DFT results

With PBE+D3(BJ), we obtain for SnMgTe2 (P-6m2) a density of 4.298 g/cm³, a mean distance to the nearest neighbour of 2.824 Å, a lattice constant a of 4.493 Å, a lattice constant c of 17.61 Å and a mean distance from the Mg site to its 3 nearest neighbours of 2.682 Å.
With DFT-HSE06, we obtain for PbSiS4 (I-4) (on the lattice of GeSiS4) a computed band gap of 1.48 eV.
With MACE-MPA-0 (machine-learned potential), we obtain for CoFe3Mn2Ni4 (P4mm, tetragonal) an elastic constant C44 of 120.8 GPa, a Poisson's ratio (Hill average) of 0.255, a longitudinal speed of sound in a polycrystal of 5.305 km/s, a transverse speed of sound in a polycrystal of 3.042 km/s and an elastic Debye temperature of 446.1 K.
With DFT-PBEsol, we obtain for ordered PbZr0.5Ti0.5O3 (I4mm, tetragonal) (+2.4% strain applied along the [001] axis) a mean transverse strain of -0.585 %.
Calculations on RuNi3Ge3Si (Pm) (-1.2% biaxial strain in the (001) plane) with r2SCAN+rVV10 yield a density of states within about 0.2 eV of the Fermi level of 0.225 states/eV per atom.
With DFT-PBE, we obtain for Ag2InSb (Pmma, orthorhombic) a density of states within about 0.2 eV of the Fermi level of 0.384 states/eV per atom.
With rev-vdW-DF2, we obtain for WZrS3Se (P3m1) a density of states within about 0.2 eV of the Fermi level of 0.285 states/eV per atom.
With DFT (LDA), we obtain for ordered Mg0.25Zn0.75S (Pmm2, orthorhombic) a hole mass (harmonic mean over directions) of 0.419 m_e.
With r2SCAN+D3(BJ), we obtain for Ga2NP (P3m1, trigonal) a density of states within about 0.4 eV of the Fermi level of 0.169 states/eV per atom.
In the lab, unstrained AlAs (zinc blende, F-43m) shows a highest zone-centre phonon of 363 cm⁻¹ (Raman). With DFT (LDA), we obtain for WZ AlAs (sheared by +3% between the [0001] and [11-20] axes) (remark: without LO-TO splitting) a highest zone-center phonon of 363 cm-1.
Calculations on O2SnZn (P4mm, tetragonal) with rev-vdW-DF2 yield a formation energy of -1.29 eV/atom.
With r2SCAN+rVV10, we obtain for PtSTe (P-6m2, hexagonal) (lattice parameters set to TaSTe values) a density of states within about 0.2 eV of the Fermi level of 0.572 states/eV per atom.
Experiment gives CrKS2 (R-3m) a volume of 19.99 Å³/atom (diffraction). Calculations on CrKS2 (R-3m, rhombohedral) with MACE-MPA-0 (machine-learned potential) yield a volume of 20.5 Å³/atom.
Calculations on In2O3S3V2 (C2, monoclinic) (spins antiparallel between neighbouring (100) planes) with DFT-HSE06 yield a largest spin moment on one atom of 1.414 μB.
With DFT-PBEsol, we obtain for a 2D slab of Ge2S5Sc2 an ionization potential of 5.94 eV.
Calculations on Mo3Se8Sn (P-6m2, hexagonal) with r2SCAN+rVV10 yield a formation energy of -0.52 eV/atom.